[r2SCAN+rVV10 with independent particles and HSE06's gap, at long wavelengths] tetragonal ordered Cd0.5Zn0.5Te in I-42d: long-wave birefringence by independent particles = 0.019, long-wave refractive index by independent particles = 2.71
[AMSET without the carriers' screening of phonons (r2SCAN's bands fitted to HSE06's, with spin-orbit coupling)] MgHgCd2Se4 in I-42m: share of polar phonons in the pure crystal's scattering of electrons at 600 K = 97 %, ratio of the best axis's peak power factor with electrons at 600 K by AMSET to the worst axis's at that doping = 1.1, peak power factor with electrons at 600 K by AMSET along the best axis = 3.2 μW/(cm K²), conductivity with 10¹⁹ electrons per cm³ at 600 K by AMSET = 129 S/cm, mobility with 10¹⁹ electrons per cm³ at 600 K by AMSET = 81 cm²/(V s)
[HSE06] orthorhombic K2Zn5As4 (potassium zinc arsenide) in Cmcm: theoretical least direct gap = 1.41 eV
[r2SCAN] α-boric oxide: volume = 9.1 Å³ per atom; vs experimental value: volume 9.05 Å³/atom (diffraction)
[r2SCAN] LiAlTe2 in I-42d: electronic permittivity by r2SCAN = 5.60
[Boltzmann equation in r2SCAN+rVV10, with Na's mass set to 6.9] K2NaAlAs2 in Ibam, temperature: 300, mass of: Na, mass: 6.9: share of the lattice thermal conductivity that is tunnelling between modes at 300 K by the Boltzmann equation in r2SCAN, with one element's mass changed = 5.00 %, share of the heat-carrying phonons' scattering that is by four-phonon collisions at 300 K by the Boltzmann equation in r2SCAN, with one element's mass changed = 12.0 %, free path beyond which half of the heat is carried at 300 K by the Boltzmann equation in r2SCAN, with one element's mass changed = 19.8 nm, lattice thermal conductivity along a at 300 K by the Boltzmann equation in r2SCAN, with one element's mass changed = 2.47 W/(m K), lattice thermal conductivity along b at 300 K by the Boltzmann equation in r2SCAN, with one element's mass changed = 1.48 W/(m K), lattice thermal conductivity along c at 300 K by the Boltzmann equation in r2SCAN, with one element's mass changed = 3.99 W/(m K)
[r2SCAN] orthorhombic intermetallic YAuAl in Pnma: density = 8.35 g/cm³, energy above competing phases = -60 meV/atom, cohesive energy = 4.60 eV/atom, states at Fermi level = 0.51 per eV per atom
[r2SCAN] triclinic LiAg3O4 (lithium silver oxide) in P-1: density = 6.36 g/cm³, energy above competing phases = 22 meV/atom, cohesive energy = 3.20 eV/atom, states at Fermi level = 0.27 per eV per atom